Computed values

1. perovskite KCoF3 [Pm-3m]: r2SCAN+D3, with PBEsol+U's ε∞ static permittivity 7.1; vs experimental value: static permittivity 7.01 (infrared reflectivity fit)
2. LiFePO4 [Pnma, no. 62]: GGA-PBEsol static permittivity 10.2
3. eulytite (Bi4Si3O12): RPBE static permittivity 15.9; vs experimental value: static permittivity 13.3 (ceramic, sintered at 900 °C, loss given at 15 GHz)
4. CdCl2-type CoCl2: HSEsol static permittivity 5.0
5. rocksalt LiBr [Fm-3m, no. 225]: revPBE+D3 static permittivity 10.6; vs experimental value: static permittivity 13.23 (290 K)
6. 3C-SiC: RPBE static permittivity 10.4; vs experimental value: static permittivity 9.7 (3C, 300 K)
7. InBr [Cmcm, no. 63]: r2SCAN+D4 static permittivity 49.9; vs experimental value: static permittivity 34.7
8. langasite-type Sr3Ga3TaSi2O14: r2SCAN+rVV10 static permittivity 13.8; vs experimental value: static permittivity 11.8 (langasite type, single crystal, along a, 298 K)
9. t-ZrO2: r2SCAN+D3 static permittivity 49.1; vs experimental value: static permittivity 26 (tetragonal, ceramic, 298 K, at 100 kHz)
10. Li2MoO4 [R-3]: r2SCAN+D3 static permittivity 5.2; vs experimental value: static permittivity 5.5 (ceramic, microwave frequency)
11. ilmenite-type NiTiO3: r2SCAN+D4, with HSE06's ε∞ static permittivity 18.8; vs experimental value: static permittivity 18 (ceramic)
12. rocksalt NaBr [Fm-3m, no. 225]: r2SCAN+rVV10 static permittivity 5.7; vs experimental value: static permittivity 5.99 (NaCl structure)
13. orthorhombic perovskite NdScO3: r²SCAN static permittivity 24.2; vs experimental value: static permittivity 27 (perovskite, polycrystal)
14. spinel MnFe2O4 [Fd-3m]: r2SCAN+U, with HSE06's ε∞ (remark: with the DFT code's ε∞) static permittivity 15.9; vs experimental value: static permittivity 15 (jacobsite, mineral, radio to microwave frequency)
15. columbite MgNb2O6: r2SCAN0 static permittivity 20.3; vs experimental value: static permittivity 21 (ceramic, 298 K)
16. PbCuAsS3 [Pmn21]: B3LYP static permittivity 13.5; vs experimental value: static permittivity 40 (seligmannite, 295 K, at 2 GHz)